First-principles data

Compound; Space group; System; Functional; Remark; Result; expt.
Heusler Co2TiAl; Fm-3m, No. 225; -; r²SCAN0; -; cell length a 5.894 Å; a = 5.85 Å (L2_1)
perovskite KNiF3; -; -; BLYP; -; cell length a 4.098 Å; a = 4.013 Å (perovskite, cubic or pseudocubic cell)
rutile-type FeF2; -; -; hybrid DFT (HSE06); -; "isotropic modulus of rigidity 35.1 GPa; E_iso 94.5 GPa; Poisson coefficient ν in the isotropic approximation 0.348; stiffness matrix element C11 123 GPa; stiffness matrix element C12 92.2 GPa; stiffness matrix element C13 85.7 GPa"; C11 = 126.5 GPa (1.5 K), C12 = 98.72 GPa (1.5 K), C13 = 88.81 GPa (298 K)
O'3-NaNiO2; C2/m, No. 12; -; B3LYP, Reuss's bound, as under hydrostatic pressure; -; bulk modulus 114 GPa; bulk modulus = 119.6 GPa (monoclinic Jahn-Teller distorted layered, 290 K, high-pressure neutron powder diffraction)
phenacite-type Li2MoO4; -; -; hybrid DFT (HSE06); -; clamped-ion dielectric permittivity ε(∞) 2.66; -
CaTaO2N; Pmc21; on the r2SCAN structure; CAM-B3LYP; -; calculated minimum vertical gap between the valence and conduction bands 5.56 eV; CaTaO2N (alloy, Pnma): band gap = 2.44 eV
alpha-NbO2; I4_1/a, No. 88; -; PBE0; -; mean atomic volume 11.6 Å^3/atom; volume = 11.69 Å³/atom (diffraction)
KAl3(SO4)2(OH)6; R-3m, No. 166; -; PBEsol, Reuss's bound, as under hydrostatic pressure; -; bulk modulus 55 GPa; -
diaspore (AlO(OH)); Pnma, No. 62; -; hybrid DFT (HSE06); -; heat of formation -2.39 eV atom⁻¹; formation enthalpy = -999 kJ/mol (diaspore, 298 K)
Rh2O3; R-3c; -; vdW-DF3-opt2; -; heat of formation -0.85 eV atom⁻¹; Rh2O3 (phase not stated): formation enthalpy = -382.39 kJ/mol, or -0.79263 eV/atom (298 K)
beryl (Be3Al2Si6O18); -; -; rVV10; -; heat of formation -2.94 eV atom⁻¹; formation enthalpy = -9007 kJ/mol (beryl, 298 K)
β-Ge3N4; P63/m; -; HSEsol; -; calculated E_gap 3.89 eV; -
double perovskite Cs2NaFeCl6; Fm-3m; -; BLYP; -; mean atomic volume 30.9 Å^3/atom; volume = 27.64 Å³/atom (300 K, diffraction)
double perovskite La2MgTiO6; -; -; LAK; -; heat of formation -3.57 eV atom⁻¹; -
NbSe3; P21/m; -; vdW-DF2, Reuss's bound, as under hydrostatic pressure; -; bulk modulus 29 GPa; -
rutile MgF2; -; -; revPBE; -; mean atomic volume 11.8 Å^3/atom; volume = 10.73 Å³/atom (diffraction)
Cs3Nb2AsSe11; Cc, No. 9; on the r2SCAN+rVV10 structure; DD-r²SCANH with spin-orbit coupling; -; calculated minimum vertical gap between the valence and conduction bands 2.38 eV; -
half-Heusler GdPdBi; -; -; BEEF-vdW; -; heat of formation -0.89 eV atom⁻¹; -
spinel CdCr2Se4; -; -; BEEF-vdW; -; cell length a 10.959 Å; a = 10.721 Å (spinel)
NaCl-type BaSe; -; -; revPBE+D3; -; calculated minimum vertical gap between the valence and conduction bands 2.25 eV; smallest direct gap = 3.66 eV (NaCl structure, 2 K, at X)
thiospinel MnCr2S4; -; -; DFT (r2SCAN); -; E_coh 4.25 eV atom⁻¹; -
Y3Ga5O12; Ia-3d; -; hybrid DFT (HSE06); -; mean atomic volume 11.6 Å^3/atom; volume = 11.55 Å³/atom (diffraction)
GdSi; Pnma; -; PBE+D3; in its own antiferromagnetic order; net magnetization 0.00 μB per atom; saturation moment per atom = 3.65 μB (single crystal, in a saturating field, 4.2 K, pulsed-field magnetization up to 40 T)
PtAs2; Pa-3; -; hybrid DFT (HSE06); -; heat of formation -0.65 eV atom⁻¹; formation enthalpy = -175.7 kJ/mol, or -0.6071 eV/atom (powder, 298 K, torsion effusion decomposition pressures)